Simulation summary

Task: estimate the DFT (PBEsol) result for B2 Se3 (P3$_{1}$21).
Answer: atomic volume 21.0 Å^3/atom

Q: What does PET-OMat-S+D3(BJ) (machine-learned potential) give for C2 In4 S1 Se1 (I$\bar{4}$) (remark: without LO-TO splitting)?
A: The highest-frequency Γ mode without LO–TO splitting is 605 cm⁻¹.

Task: estimate the MACE-MPA-0 (machine-learned potential) result for Cu2 Sb2 Th1 (P$\bar{3}$m1) (remark: without LO-TO splitting).
Answer: highest-frequency Γ mode without LO–TO splitting 185 cm⁻¹

Task: estimate the DFT (PBEsol) result for Ba3 S1 Se2 (Immm) (shear strain of +4.5% between the [001] and [100] directions) (remark: doubtful).
Answer: CBM effective mass 0.41 m_e

Q: What does HSE06 hybrid DFT give for Al1 C1 Fe1 Sc2 (P4/mmm)?
A: The DOS within ~0.2 eV of E$_{F}$ is 0.341 states/eV per atom, the G$_{VRH}$ is 93.01 GPa, the isotropic Young's modulus in the Voigt–Reuss–Hill (VRH) scheme is 228.1 GPa, the elastic stiffness coefficient c$_{11}$ is 294.4 GPa, the elastic stiffness coefficient c$_{12}$ is 15.97 GPa and the elastic stiffness coefficient c$_{13}$ is 67.13 GPa.

Task: estimate the DFT (PBEsol) result for Cu2 Ga2 S5 Zn1 (Cm) (biaxial ε$_{∥}$ = -1.2%, (010) plane).
Answer: harmonic average of the effective mass of holes over crystal directions 0.641 m_e, E(ε) − E(0) 2.752 meV atom⁻¹ and mean biaxial stress (tension positive) -1.891 GPa

When TiCl3 (R-3) is measured, the volume is 24.04 Å³/atom (diffraction).
Q: What does rev-vdW-DF2 give for alpha-TiCl$_{3}$ (R$\bar{3}$)?
A: The atomic volume is 22.4 Å^3/atom.

Task: estimate the MACE-MPA-0 (machine-learned potential) result for Hf4WCN4 (I4mm).
Answer: lowest zone-center optical phonon frequency (negative if imaginary) 60.13 cm⁻¹

Task: estimate the DFT (PBEsol) result for Ag1 Cs4 Li3 Te8 Ti2 (C2) (biaxial ε$_{∥}$ = -1%, (001) plane).
Answer: CBM effective mass 1.52 m_e

Task: estimate the r²SCAN+rVV10 result for ordered Mo$_{0.25}$W$_{0.75}$Te$_{2}$ (Imm2) (biaxial ε$_{∥}$ = -2%, (010) plane).
Answer: atomic volume 25.1 Å^3/atom

Task: estimate the HSE06 hybrid DFT result for Ag2 Al1 Ti1 (Fm$\bar{3}$m) (remark: without LO-TO splitting).
Answer: highest-frequency Γ mode without LO–TO splitting 231 cm⁻¹

Q: What does r2SCAN meta-GGA give for PbAl2ZrO6 (R32)?
A: The atomic volume is 10.5 Å^3/atom.

Q: What does HSE06 hybrid DFT give for Pt6SiSb (P4/mmm) (remark: doubtful: it includes the strain energy of another functional's geometry)?
A: The formation enthalpy is -0.35 eV per atom.

Q: What does r²SCAN+rVV10 give for C3 Pb4 Si1 (P$\bar{6}$m2)?
A: The DOS within ~0.2 eV of E$_{F}$ is 0.413 states/eV per atom.

Q: What does r²SCAN+D4 give for C$_{11}$H$_{13}$ClN$_{2}$O (P$\bar{1}$) (under uniaxial strain of +1% in the [100] direction) (remark: doubtful)?
A: The CBM effective mass is 5.14 m_e.

Task: estimate the MACE-MPA-0 (machine-learned potential) result for Co2 Ge2 Ni1 (P4/mbm).
Answer: atomic volume 12.2 Å^3/atom